## RhNiCu (I4mm), (001) biaxial strain, ε∥ = +2%, ε⊥ = 0
rSCAN results
magnetization M: 0.5 μ_B/atom

## Pb3Ga8 (Immm)
PET-OMat-S (machine-learned potential) results
E_form: 0.0 eV atom⁻¹

## α-silicon nitride, (11-20) biaxial strain, ε∥ = +1%, ε⊥ = 0
HSE06+D4 results
calculated energy band gap: 6.1 eV
measured: unstrained Si3N4 (P31c): optical gap 5.6 eV (powder, diffuse reflectance edge)

## NbW2Mo (P2/m)
SevenNet-0 (machine-learned potential) results
E_form: -0.2 eV atom⁻¹

## SnSiS2Se2, atomically thin sheet, biaxial in-plane strain ε = +2.4%
PBEsol results
remark: doubtful
E_vac − E_CBM: 5.7 eV

## Lu2CrAl8 (P4/mmm)
PBE results
calculated k-mesh bandgap (can be wider than the actual bandgap, values under 0.1 eV given as 0): 0.00 eV

## YInO3 (R32)
SevenNet-0 (machine-learned potential) results
GH: 55.01 GPa
Hill Young's modulus EH: 146.3 GPa
elastic stiffness c11: 236.8 GPa
elastic stiffness c12: 125.8 GPa
elastic stiffness c13: 100.7 GPa
elastic stiffness c33: 181.6 GPa

## In2TeSe (R3m)
r2SCAN+D3(BJ) results
calculated min. direct gap: 0.520 eV

## Ba2LaTaO6 (R-3), +1.5% isotropic strain within the (0001) plane
PET-OMAD-S (machine-learned potential) results
energy relative to the unstrained structure: 4.865 meV atom⁻¹
mean in-plane stress (negative in compression): 3.238 GPa

## La3FeAl2O9 (P-3m1)
PBE results
remark: doubtful
D(E) averaged from about 0.4 eV below to about 0.4 eV above EF: 0.370 states/eV per atom
spin polarization around the Fermi energy: -30.27 %

## Ba2SrTi3O9 (Cm), -0.5% biaxial strain in the (001) plane
PBE+U results
remark: doubtful
average volume per atom: 13 Å3/atom

## Ta3SnS6 (P63/mcm)
LDA results
a-axis lattice constant: 5.684 Å
c: 14.33 Å
density: 7.073 g/cc
⟨dNN⟩: 2.477 Å

## PbSiGe2 (R3m)
PBEsol results
calculated energy band gap: 0.0 eV

## ScAlO3 (R3c)
SevenNet-0 (machine-learned potential) results
E_form: -3.3 eV atom⁻¹

## ZrTa2C3 (P-3m1)
PBEsol results
remark: without LO-TO splitting
highest Γ-point phonon frequency: 662 cm-1

## BiFeO3 (R3c), +0.5% biaxial strain in the (0001) plane
PBEsol results
remark: not the ground state
magnetization M: 0.6 μ_B/atom
measured: BiFeO3 (perovskite): saturation moment per atom 0.01 μB (in a saturating field, 5 K, weak ferromagnetism of canted antiferromagnet, epitaxial film, SQUID magnetometry)

## GaAlAsSb (Pmm2), +2% strain along [100], no Poisson relaxation
B3LYP results
calculated energy band gap: 1.2 eV

## TiMo (Pm-3m)
PBE results
D(E) averaged from about 0.2 eV below to about 0.2 eV above EF: 1.776 states/eV per atom
Fermi-surface average of vF: 4.095 10⁵ m/s

## BaSrZr2O6 (P4/mmm), -2.4% isotropic strain within the (110) plane
rigid-ion Morse (force field) results
average volume per atom: 14 Å3/atom

## TaSi5C6 (Pm)
GFN1-xTB (tight binding) results
D(E) averaged from about 0.4 eV below to about 0.4 eV above EF: 0.234 states/eV per atom
GH: 99.61 GPa
Hill Young's modulus EH: 254.1 GPa

## spinel nickel cobalt sulfide, +0.75% isotropic strain within the (001) plane
PBEsol results
average volume per atom: 14 Å3/atom

## Mo2SeTe3 (P-3m1), 20% unlike-species pairs, P-3m1 ordering
LDA results
calculated energy band gap: 0.5 eV

## Y2Co2Hg (P4/mbm)
PBE results
magnetization M: 0.3 μ_B/atom

## TiRuIr2O8 (Cmm2), +1.6% strain along [010], no Poisson relaxation
PBE results
calculated energy band gap: 0.0 eV

## Cd2PCl (P3m1)
PBE results
remark: doubtful: it includes the strain energy of another functional's geometry
E_form: -0.4 eV atom⁻¹

## Sr3HfTiO7 (I4mm), -1.2% biaxial strain in the (001) plane
r2SCAN results
a-axis lattice constant: 3.970 Å
c: 20.73 Å
density: 6.113 g/cc
⟨dNN⟩: 2.129 Å
minimum first-shell distance around Sr: 2.453 Å
first-shell Sr bond distance (max.): 2.888 Å

## Ba3Ti2ZrO9 (Amm2)
rigid-ion Morse (force field) results
remark: doubtful
average volume per atom: 13 Å3/atom

## Cu (Fm-3m)
PBE results
average volume per atom: 12 Å3/atom
measured: volume 11.81 Å³/atom (diffraction)

## GaN (gallium nitride), +2% isotropic strain within the (0001) plane
GFN1-xTB (tight binding) results
energy relative to the unstrained structure: 6.668 meV atom⁻¹
mean in-plane stress (negative in compression): 3.981 GPa

## MnS (manganese(II) sulfide) (P63/mmc), pressurized to 2 GPa
PBE results
D(E) averaged from about 0.2 eV below to about 0.2 eV above EF: 0.596 states/eV per atom
spin polarization around the Fermi energy: -16.28 %
maximum local spin moment: 1.949 μB
measured: MnS (α, Fm-3m) at ambient pressure: ordered moment 5 μB (for Mn, low temperature, neutron diffraction)

## GeHf3O8 (Cmmm)
r2SCAN results
calculated energy band gap: 2.9 eV

## TaSbO5 (P1), 67% unlike-species pairs, P1 ordering
r2SCAN results
electron band mass: 0.53 m_e